Compound & Symmetry & System & Theory & B0 [GPa] & experiment \\
\hline
cubic Tb3Fe5O12 (TbIG) & #230 & - & HSEsol & 179 & - \\
CsCl-type caesium bromide & #221 & cell and ions relaxed in r2SCAN+rVV10 & RPA & 18 & bulk modulus 15.8 GPa (single crystal, 286 K, from single-crystal elastic constants) \\
3R-silver gallate & - & - & revTPSS & 152 & bulk modulus 172 GPa (delafossite, powder, high-pressure X-ray diffraction) \\
wurtzite CdSe & P63mc & - & GGA-PBE & 45 & bulk modulus 55 GPa \\
rock-salt europium monoselenide & #225 & - & PBEsol, Reuss's bound at 300 K, on the crystal relaxed again in that & 48 & bulk modulus 52 GPa (298 K) \\
rock-salt HfN & Fm-3m & - & OFR2 & 291 & bulk modulus 260 GPa \\
sylvite (muriate of potash) & - & - & r²SCAN+rVV10 & 21 & bulk modulus 17.4 GPa (ultrasonic) \\
cubic elpasolite Cs2KMnF6 & - & - & B3LYP & 32 & - \\
strontianite (strontium carbonate) & #62 & - & HSE06 & 61 & bulk modulus 58 GPa (strontianite, isothermal, pressure derivative assumed 4, DAC compression) \\
zinc-blende CdTe & F-43m & - & optB88-vdW & 38 & bulk modulus 42 GPa (zincblende) \\
matlockite-type BaClF & P4/nmm & - & GGA-PBE & 41 & bulk modulus 62 GPa \\
monoclinic gallium sesquioxide & - & - & PBEsol, Reuss's bound at 300 K, on the crystal relaxed again in that & 163 & bulk modulus 182.6 GPa (single crystal, resonant ultrasound spectroscopy) \\
niobium iron antimonide half-Heusler & - & - & rVV10 & 159 & - \\
rock-salt CrN & Fm-3m & - & PBE0 & 278 & bulk modulus 257 GPa (powder, 300 K, synchrotron X-ray diffraction in a large-volume press) \\
zinc-blende copper monoiodide & - & - & r²SCAN0 & 40 & bulk modulus 36.6 GPa (powder, high-pressure neutron diffraction) \\
α-tristrontium phosphate & #166 & - & r²SCAN, Reuss's bound at 300 K & 88 & bulk modulus 89.5 GPa (powder, room-temperature synchrotron XRD in multianvil press to 20 GPa) \\
diopside (calcium magnesium disilicate) & - & - & PBEsol, Reuss's bound, as under hydrostatic pressure & 103 & bulk modulus 111.2 GPa (diopside, adiabatic) \\
monoclinic zirconium(IV) oxide & - & - & revPBE & 177 & bulk modulus 187 GPa (single crystal, average of single-crystal elastic constants from Brillouin scattering) \\
Ti2GeC MAX phase & P63/mmc & - & RPBE & 146 & bulk modulus 211 GPa (298 K, compression) \\
fluorite-type AuGa2 & - & - & r²SCAN+rVV10 & 96 & - \\
PbHfO3 & Pbam & - & vdW-DF2 & 116 & bulk modulus 142 GPa (orthorhombic perovskite) \\
tetragonal Mo2N (dimolybdenum nitride) & #141 & - & optB86b-vdW & 312 & Mo2N (phase not stated): bulk modulus 301 GPa \\
cubic LiIn & #227 & - & HSEsol & 43 & bulk modulus 39 GPa (NaTl type) \\
awaruite (FeNi3) & - & - & revPBE+D3 & 217 & - \\